Calculations on Sb substituting for Bi in Pt5InBi (P4/mmm) (1 in 4) with MS-B86bl yield an electronic DOS in a window of about ±0.4 eV centered on the Fermi energy of 0.355 states/eV per atom. With r2SCAN, we obtain for Co$_{5}$CuGa$_{4}$(110) surface (P4/mmm) (slab thickness = 4.0 Å) a net magnetization of 0.78 μB/atom. With rMS-RPBEl, we obtain for fct CoPt an electronic DOS in a window of about ±0.4 eV centered on the Fermi energy of 0.888 states/eV per atom, a spin polarisation of the electronic states near the Fermi level of -52.82 % and a maximum site-projected spin moment of 2.043 Bohr magnetons. In experiments on it, the ordered moment is 1.7 μB (for Co, on a powder). With r2SCAN+SOC, we obtain for CsCaSbCl6 (P312) a m$_{e}$* of 1.74 m_0.